Simulation summary

| Compound | Space group | Case | experiment | Theory | Remark | Result |
|---|---|---|---|---|---|---|
| gamma-Au9In4 | - | +3% (001) biaxial strain | unstrained Au9In4 (P-43m): volume = 18.34 Å³/atom (diffraction) | DFT (PBEsol) | - | cell volume per atom 18.8 Å^3/atom |
| Pt7In | No. 225 | - | - | HSE06 hybrid DFT | - | cell volume per atom 15.6 Å^3/atom |
| La2In2SeS5 | No. 8 | fixed Y2In2SeS5 cell | - | B1WC | - | theoretical E_gap 1.66 eV |
| Ge2PtSe2Te2 | No. 12 | - | - | DFT-LDA | doubtful: it includes the strain energy of another functional's geometry | enthalpy of formation -0.25 eV per atom |
| H8TiN2F6 | No. 164 | under 2 GPa | - | rev-vdW-DF2 | - | median photon energy hν for optical transitions 10.60 eV |
| Ca2LuAu7P3 | No. 119 | - | - | HSE06 hybrid DFT | - | enthalpy of formation -0.54 eV per atom |
| Y2CoIr2Au | No. 12 | - | - | MACE-MPA-0 (machine-learned potential) | - | enthalpy of formation -0.59 eV per atom |
| Ti5Ru6 | No. 71 | +1% (100) biaxial strain | - | DFT (PBEsol) | - | density of states N(E) averaged over approximately E_F ± 0.4 eV 0.706 states/eV per atom; elastic strain energy 2.551 meV/atom; average in-plane normal stress (+ tensile, − compressive) 3.087 GPa |
| CoAg | No. 166 | +1.6% (0001) biaxial strain | - | DFT (PBEsol) | - | cell length a 2.714 Å; unit cell dimension c 13.16 Å; theoretical density 9.902 g/cm3; mean NN distance 2.695 Å; distance from cobalt to the closest atom in its first coordination shell 2.695 Å; maximum first-shell bond length around cobalt 2.714 Å |
| SbSe2 | No. 12 | +1% (001) biaxial strain | - | HSE06+D3 | - | theoretical E_gap 1.27 eV |
| Pd8TeSe | No. 5 | +2% (001) biaxial strain | - | DFT-LDA | - | theoretical E_gap 0.00 eV |
| AuCuSb | P213 | - | - | DFT (PBEsol) | - | theoretical density 11.08 g/cm3; mean NN distance 2.638 Å; cell length a 6.119 Å; mean bond length between the Cu site and its 4 nearest neighbours 2.646 Å |
| Pt5CuP | P4/mmm | - | - | PBEsol+SOC | - | density of states N(E) averaged over approximately E_F ± 0.2 eV 0.759 states/eV per atom |
| ZrTiSn2Se2 | P4mm | at 2 GPa | - | r2SCAN meta-GGA | - | volumetric strain -1.948 % |
| FeCoAl | I4mm | - | - | SevenNet-0 (machine-learned potential) | doubtful: it relaxed to a cell whose proportions differ from the given one's by over 8% | Hill-averaged shear modulus G_H 61.09 GPa; Young's modulus (Voigt–Reuss–Hill average) 164.2 GPa; elastic stiffness constant C11 232.1 GPa; elastic stiffness constant C12 183.3 GPa; elastic stiffness constant C13 143.1 GPa; elastic stiffness constant C33 198.9 GPa |
| MnRhNiZn | No. 47 | - | - | PBEsol+SOC | - | theoretical E_gap 0.00 eV |